DFT results

* Y3ZrRh4 [P4/mmm]: r2SCAN density of states within about 0.4 eV of the Fermi energy 0.517 states/eV per atom
* titanium(II) sulfide [No. 194]: PBEsol density of states within about 0.4 eV of the Fermi energy 0.554 states/eV per atom
* MoWB2O8 [P-4], 1 + 1 superlattice: r2SCAN cell volume per atom 14.6 Å³/atom
* 1T-zirconium(IV) telluride [No. 164]: rev-vdW-DF2 E_form -0.90 eV/atom; vs measured: formation enthalpy -294.1 kJ/mol (powder, 298.15 K, fluorine combustion calorimetry)
* MnPtNi6 [No. 123], 1/1 superlattice: PBEsol cell volume per atom 11.2 Å³/atom
* TaNbFe [No. 69]: TASK (remark: doubtful: the average over energy may be far from the value at the Fermi level itself, and can even change the other way) density of states within about 0.4 eV of the Fermi energy 1.033 states/eV per atom
* FeNi4Pt [Amm2]: PET-OMat-S (machine-learned potential) polycrystalline shear modulus in the Voigt-Reuss-Hill approximation 92.38 GPa, VRH-averaged elastic modulus E 237.3 GPa, maximum zone-centre phonon frequency ω_max of the modelled cell 268.2 cm-1, Hill-averaged Poisson ratio 0.284, isotropic aggregate VP 5.193 km s⁻¹, transverse acoustic velocity vT in polycrystalline form 2.850 km s⁻¹
* Ti2AgAu [P2/m], 2 + 2 superlattice: PBEsol+DMFT theoretical energy gap 0.00 eV
* ZnGa2Se2S2 [No. 111], 2/2 superlattice: PBEsol E_form -0.67 eV/atom
* NiPtCu6 [P4/nmm], 2 + 2 superlattice: r2SCAN reflectance R at λ = 589 nm 66.20 %, RI at 589 nm 2.158, optical extinction coefficient at a wavelength of 589 nm 3.945, RI at 193 nm 1.210, optical extinction coefficient at a wavelength of 193 nm 1.810
* Ni3GaTe2, sheet, two layers, turned 180°, Te over Ni: r²SCAN+rVV10 vacuum work function 4.41 eV
* HfAg [No. 129]: PBEsol E_form -0.15 eV/atom
* GdAlGa [No. 191], 1/1 superlattice: WC density of states within about 0.4 eV of the Fermi energy 0.601 states/eV per atom, spin polarisation in the vicinity of the Fermi level -35.76 %, max. atomic spin moment ms 7.005 μ_B
* Pb3SnSeSTe2 [No. 6], 2/2 superlattice: r2SCAN RI at 193 nm 1.077, optical extinction coefficient at a wavelength of 193 nm 1.632
* Co2Ni2In2BiSb [No. 6], 1/1 superlattice: vdW-DF-C09 E_form 0.10 eV/atom
* Ir2Sn2SeS [No. 2], 4/4 superlattice: evGW@r²SCAN theoretical energy gap 1.13 eV
* LiScS2 [No. 156]: vdW-DF2 photon energy at which the absorption coefficient reaches 10 μm⁻¹ 2.395 eV, reflectance R at λ = 589 nm 28.84 %, RI at 589 nm 3.319, optical extinction coefficient at a wavelength of 589 nm 0.009, RI at 193 nm 1.401, optical extinction coefficient at a wavelength of 193 nm 1.269
* Zr2Mn2Co2SnPb [P-4m2], 1 + 1 superlattice: PBEsol (remark: not the ground state; doubtful: the cells may be in different spin or electronic states, so their differences needn't come from the stated change) cell volume per atom 15.8 Å³/atom
* Ga4Se4TeS [Imm2], 1 + 1 superlattice: SevenNet-0 (machine-learned potential) ΘD (elastic) 178.7 K
* TaMoRh2 [No. 123], 1/1 superlattice: LDA density of states within about 0.4 eV of the Fermi energy 0.728 states/eV per atom
* NbWC2 [No. 25], 1/1 superlattice: PBEsol density of states within about 0.4 eV of the Fermi energy 0.571 states/eV per atom
* ZrTiTe2 [P-6m2], 1 + 1 superlattice: r2SCAN ρ 7.177 g/cc, average nearest-neighbor distance 2.835 angstrom, unit-cell edge length a 3.744 angstrom, c-axis lattice parameter 7.513 angstrom, average bond length from Zr to its 6 closest atoms 2.924 angstrom, average bond length from Ti to its 6 closest atoms 2.805 angstrom
* TaCoNiAl [No. 216], 1/1 superlattice: HSE06 theoretical energy gap 0.00 eV
* Ba4PbP [No. 123]: r2SCAN density of states within about 0.4 eV of the Fermi energy 0.495 states/eV per atom
* Ta4FeP [P4/mcc]: HSE06 (remark: doubtful: it includes the strain energy of another functional's geometry) E_form -0.27 eV/atom
* Ti2TaNb [No. 25], 1/1 superlattice: r2SCAN ρ 8.721 g/cc, average nearest-neighbor distance 2.809 angstrom, unit-cell edge length a 3.349 angstrom, unit-cell edge length b 4.471 angstrom, c-axis lattice parameter 9.401 angstrom, average bond length from Nb to its 8 closest atoms 2.854 angstrom
* MnFeNi4Ga2 [No. 123]: LDA total magnetic moment per atom 0.94 μ_B/atom
* TiWRu6Al4 [No. 47], 1/1 superlattice: vdW-DF density of states within about 0.4 eV of the Fermi energy 0.488 states/eV per atom
* zirconium orthosilicate [No. 141]: GLLB-SC theoretical energy gap 8.16 eV; vs measured: band gap 6.5 eV (body-centred tetragonal, approximate)
* rutile GeO2 [P42/mnm]: HSE06 cell volume per atom 9.3 Å³/atom; vs measured: volume 9.26 Å³/atom (diffraction)
* Li2Au2SeS [No. 12], 2/2 superlattice: r2SCAN cell volume per atom 23.5 Å³/atom
* InSb2 [No. 191]: TPSS (remark: doubtful: it includes the strain energy of another functional's geometry) E_form 0.05 eV/atom